Simulation summary

Calculations on B2 NbRu in Pm-3m with DFT-r2SCAN yield a density of states within about 0.2 eV of the Fermi level of 1.391 states/eV per atom and a mean Fermi velocity of 3.542 10⁵ m/s.
With rev-vdW-DF2, we obtain for CuO₂Zn in P4/nmm, tetragonal (same cell size and shape as SnZnO₂) (remark: doubtful) a density of states within about 0.2 eV of the Fermi level of 0.266 states/eV per atom.
Calculations on AgAl in Pmmn with revPBE yield a density of states within about 0.2 eV of the Fermi level of 0.239 states/eV per atom and a mean Fermi velocity of 9.473 10⁵ m/s.
Calculations on Pb3SiGe4 in P3m1 (on the lattice of Sn3SiGe4) with PBE+D3(BJ) yield a density of states within about 0.2 eV of the Fermi level of 0.111 states/eV per atom.
With DFT-PBE, we obtain for Al₂CHf₄N in P-3m1, trigonal ((0001) biaxial strain, ε∥ = +1.5%, ε⊥ = 0) a density of states within about 0.2 eV of the Fermi level of 0.359 states/eV per atom.
Calculations on NiRu in P4/mmm, tetragonal (applied [001]–[100] shear of +1.5%) with WC+SOC yield a density of states within about 0.2 eV of the Fermi level of 1.388 states/eV per atom and a mean Fermi velocity of 3.590 10⁵ m/s.
With DFT (LDA), we obtain for InS₂Se₂V in Cm, monoclinic (under uniaxial strain of +2.25% in the [001] direction) a density of states within about 0.2 eV of the Fermi level of 0.326 states/eV per atom, a spin polarisation near the Fermi level of 50.04 % and a largest spin moment on one atom of 2.005 μB.
With DFT-PBEsol, we obtain for hexagonal PbPt (-0.5% (10-10) biaxial strain) a density of states within about 0.2 eV of the Fermi level of 0.475 states/eV per atom, a mean Fermi velocity of 8.112 10⁵ m/s, an energy relative to the unstrained cell of 0.652 meV/atom and a mean in-plane stress, positive in tension of -0.838 GPa.
With DFT-PBEsol, we obtain for O₆PbRu₂Sn in P4/mmm, tetragonal (P = 4 GPa) a density of states within about 0.2 eV of the Fermi level of 0.972 states/eV per atom.
Calculations on ordered TiS₁.₅Se₀.₅ in P3m1, trigonal with PBE+D3(BJ) (remark: doubtful) yield a density of states within about 0.2 eV of the Fermi level of 0.302 states/eV per atom.
Calculations on MnTe in P6₃/mmc, hexagonal (+1.2% (0001) biaxial strain) with WC yield a density of states within about 0.2 eV of the Fermi level of 1.146 states/eV per atom, a mean Fermi velocity of 2.392 10⁵ m/s, a spin polarisation near the Fermi level of -37.17 % and a largest spin moment on one atom of 2.065 μB. In the lab, unstrained MnTe (NiAs type, P63/mmc) shows an ordered moment of 5 μB (for Mn).
With DFT-PBE, we obtain for rock-salt CrN (remark: not the ground state) a density of states within about 0.2 eV of the Fermi level of 1.028 states/eV per atom, a mean Fermi velocity of 2.221 10⁵ m/s, a spin polarisation near the Fermi level of 75.57 % and a largest spin moment on one atom of 2.564 μB. Experimentally, CrN (Fm-3m) has an ordered moment of 2.4 μB (for Cr, in the orthorhombic phase below the Néel point, by neutron diffraction).
With DFT-PBE, we obtain for Mo in Im-3m, cubic (P = 6 GPa) a density of states within about 0.2 eV of the Fermi level of 0.624 states/eV per atom and a mean Fermi velocity of 7.994 10⁵ m/s.
Calculations on AgCo₃Ni₂ in P-3m1, trigonal (same cell size and shape as Co₃Ni₂Cu) with DFT-PBE yield a density of states within about 0.2 eV of the Fermi level of 1.052 states/eV per atom, a spin polarisation near the Fermi level of -69.83 % and a largest spin moment on one atom of 1.755 μB.
With DFT-PBEsol, we obtain for C₅NbTa₂Ti₂ in R3m, rhombohedral (-3% strain along the [1-100] axis, no transverse cell relaxation) a density of states within about 0.2 eV of the Fermi level of 0.289 states/eV per atom, an energy relative to the unstrained cell of 18.63 meV/atom and a uniaxial stress, positive in tension of -19.32 GPa.
With DFT-r2SCAN, we obtain for Al₂CoNi in R3m, rhombohedral a density of states within about 0.2 eV of the Fermi level of 0.658 states/eV per atom, a mean Fermi velocity of 3.056 10⁵ m/s, a spin polarisation near the Fermi level of -42.22 % and a largest spin moment on one atom of 1.638 μB.
With DFT-PBEsol, we obtain for MgO₂Pt in R-3m, rhombohedral (remark: doubtful) a density of states within about 0.2 eV of the Fermi level of 0.771 states/eV per atom and a mean Fermi velocity of 2.521 10⁵ m/s.
Calculations on InBAsSb in Pmm2 with LAK yield a density of states within about 0.2 eV of the Fermi level of 0.387 states/eV per atom and a mean Fermi velocity of 6.987 10⁵ m/s.
Calculations on α-CTa₂ in P-3m1, trigonal with DFT-PBEsol yield a density of states within about 0.2 eV of the Fermi level of 0.239 states/eV per atom.
With DFT-r2SCAN, we obtain for Ni2Cu3 in I4/mmm (+1% uniaxial strain along [110]) (remark: doubtful) a density of states within about 0.2 eV of the Fermi level of 0.715 states/eV per atom.
With DFT-PBEsol, we obtain for CoNb₂NiSi₂ in R-3m, rhombohedral (remark: doubtful) a density of states within about 0.2 eV of the Fermi level of 0.506 states/eV per atom.
With GFN1-xTB (tight binding), we obtain for CSi in Cm, monoclinic (under uniaxial strain of +0.8% in the [010] direction) a density of states within about 0.2 eV of the Fermi level of 0.337 states/eV per atom, an energy relative to the unstrained cell of 0.331 meV/atom and a uniaxial stress, positive in tension of 0.974 GPa.
With DFT-PBE, we obtain for MoNNb in P3m1, trigonal a density of states within about 0.2 eV of the Fermi level of 0.642 states/eV per atom and a mean Fermi velocity of 5.302 10⁵ m/s.
Calculations on Si₄TaW in Cmmm, orthorhombic (same cell size and shape as VWSi₄) with DFT-r2SCAN yield a density of states within about 0.2 eV of the Fermi level of 0.211 states/eV per atom.